DFT results

crystal & symmetry & system & method & mean atomic volume [Å3/atom] & measured \\
\hline
OsRu2CeB2 & No. 65 & - & DFT-r2SCAN & 13.2 & - \\
Ti$_{32}$C$_{24}$N$_8$Cl & Cm, monoclinic & no spin & DFT-r2SCAN & 10.1 & - \\
CsAgZrTe$_3$ & P2$_1$/m, monoclinic & - & r²SCAN+rVV10 & 34.0 & - \\
Ag2ZnGeTe4 & I-4 & - & HSE06+D3 & 29.1 & - \\
LuB12 & Fm-3m & no spin & r²SCAN+rVV10 & 7.9 & - \\
Sm$_3$GaS$_6$ & Cmc2$_1$, orthorhombic & - & DFT-r2SCAN & 24.1 & - \\
Sm$_2$(CN$_2$)$_3$ & C2/m, monoclinic & - & DFT-r2SCAN & 13.6 & - \\
Sr$_3$Cu$_4$Ge$_4$ & Immm, orthorhombic & - & DFT-r2SCAN & 20.2 & - \\
Zr$_7$GeO$_{16}$ & P1, triclinic & - & DFT-r2SCAN & 11.6 & - \\
ScHf$_6$N$_8$ & Fm$\bar{3}$m, cubic & - & DFT-r2SCAN & 12.0 & - \\
Yb$_2$Au$_3$Sn$_2$ & R$\bar{3}$m, rhombohedral & - & r²SCAN+rVV10 & 21.9 & volume = 21.99 Å³/atom (294 K, diffraction) \\
Sc$_4$TaRu$_5$ & P4/mmm, tetragonal & - & DFT-r2SCAN & 16.2 & - \\
Nb2Sn & P42/mnm & - & DFT-r2SCAN & 19.1 & - \\
ZnMnF$_6$ & Fm$\bar{3}$m, cubic & - & DFT-HSE06 & 13.9 & - \\
Mg$_2$PdAl$_3$ & R$\bar{3}$m, rhombohedral & - & DFT-r2SCAN & 17.1 & - \\
Ag$_3$PSe$_4$ & Pmn2$_1$, orthorhombic & - & DFT-r2SCAN & 24.4 & - \\
Au (gold) & Fm$\bar{3}$m, cubic & no spin & r²SCAN+rVV10 & 17.2 & Au (Fm-3m): volume = 16.96 Å³/atom (diffraction) \\
InPt2Dy & No. 194 & - & r²SCAN+rVV10 & 19.8 & - \\
CaHf$_2$Ir$_3$ & P4/mmm, tetragonal & - & DFT-r2SCAN & 18.4 & - \\
CuGaSe$_2$ (CGSe) & Pna2$_1$, orthorhombic & - & r²SCAN+rVV10 & 21.5 & CuGaSe2 (I-42d): volume = 21.76 Å³/atom (293 K, diffraction) \\
CdGa$_2$Se$_2$S$_2$ & C2, monoclinic & - & r²SCAN+rVV10 & 23.9 & - \\
Sc$_2$Mg$_2$Ni & I4/mmm, tetragonal & - & DFT-r2SCAN & 20.1 & - \\
Ba$_7$Sr$_5$Mo$_4$N$_{16}$ & P2$_1$, monoclinic & - & DFT-HSE06 & 19.9 & - \\
GdMnO$_4$ & I4$_1$/amd, tetragonal & - & r²SCAN+U & 13.5 & - \\